According to DFT-LDA, Al4ZrGeSe10 (Amm2) has a N(E) within ~0.4 eV of E_F of 0.219 states/eV per atom.
At the PBEsol+SOC level, chromium(II) pyrophosphate (C2/m) shows a highest spin magnetic moment among all atomic sites of 3.650 μ_B and a largest orbital moment magnitude on any atom of 0.016 μ_B.
According to mTASK, niobium(V) iodide (P-1) (at 4 GPa) has a theoretical E_g of 0.81 eV. In experiments on NbI5 (phase not stated) at ambient pressure, the band gap is 1.0 eV.
According to DFT (PBEsol), CaCoPdGe2 (I-4m2) has an elastic modulus C13 of 83.09 GPa, an elastic modulus C33 of 166.6 GPa, an elastic modulus C44 of 53.06 GPa, a highest spin magnetic moment among all atomic sites of 0.649 μ_B, a Poisson's ratio (Voigt–Reuss–Hill average) of 0.302 and a v_L (polycrystal) of 4.809 km/s.
At the DFT (PBEsol) level, ordered Ga0.2Al0.8As0.8Sb0.2 (Imm2) (under biaxial strain of +1.5% in the (001) plane, other dimensions fixed) shows a theoretical E_g of 0.78 eV.
At the rigid-ion Morse (force field) level, strontium tin oxide (Imma) shows a mean atomic volume of 13.4 Å³ per atom. As measured, SrSnO3 (Pnma) has a volume of 13.07 Å³/atom (diffraction).
According to DFT (PBEsol), ordered BaZnGe0.5Sn0.5 (P-6m2) has a N(E) within ~0.2 eV of E_F of 0.307 states/eV per atom.
At the HSE06 hybrid DFT level, Rb2Si2Se5 (C2/c) (-3.6% biaxial strain parallel to (001)) shows a theoretical E_g of 3.50 eV.
According to r2SCAN meta-GGA, Sn3Cu2AgS8 (R-3m) has a mean atomic volume of 21.5 Å³ per atom.
At the DFT (PBEsol) level, HgCd2S2Se (I4mm) shows a N(E) within ~0.2 eV of E_F of 0.338 states/eV per atom.
At the vdW-DF-C09 level, Ba6AlBiSb (P-6) shows a theoretical E_g of 0.00 eV.
At the PET-OMat-S (machine-learned potential) level, TiNb2C2 (P4/mbm) shows a Voigt–Reuss–Hill shear modulus of 130.5 GPa, a Young's modulus (Voigt–Reuss–Hill average) of 330.6 GPa, an elastic modulus C11 of 406.8 GPa, an elastic modulus C12 of 133.2 GPa, an elastic modulus C13 of 155.6 GPa and an elastic modulus C33 of 425.5 GPa.
According to r2SCAN meta-GGA, YSc2Hf3N6 (C2/m) (+3% biaxial strain parallel to (010)) has a N(E) within ~0.4 eV of E_F of 0.249 states/eV per atom, a total energy per atom referenced to zero strain of 32.39 meV/atom and a direction-averaged in-plane stress σ_ip (positive for tension) of 14.10 GPa.
According to HSE06 hybrid DFT, Sc6CuTeSe (P-62c) has a theoretical E_g of 0.00 eV.
At the r2SCAN meta-GGA level, CoPd2 (Immm) shows a total magnetic moment per atom of 0.91 μB/atom.
At the vdW-DF2 level, CrB-type manganese monoboride (+0.8% biaxial strain parallel to (010)) shows a N(E) within ~0.2 eV of E_F of 0.733 states/eV per atom, a mean carrier speed at the Fermi energy of 2.387 10⁵ m/s, a spin polarisation near the Fermi level of 26.10 % and a highest spin magnetic moment among all atomic sites of 1.587 μ_B.